Calculated properties

Experiment gives CdO (Fm-3m) a volume of 12.95 Å³/atom (diffraction). revPBE+D3(BJ) gives monteponite (cadmium monoxide) a volume of 13.3 Å³/atom.